Calculated properties

Compound  System  experiment  Method  Volume [Å^3/atom]
osbornite (TiN)  -  volume = 9.51 Å³/atom (diffraction)  GFN1-xTB (tight binding)  9.2
cubic perovskite BaFeO3  spin polarization neglected  BaFeO3 (R3m): volume = 13.08 Å³/atom (293 K, diffraction)  BLYP  12.5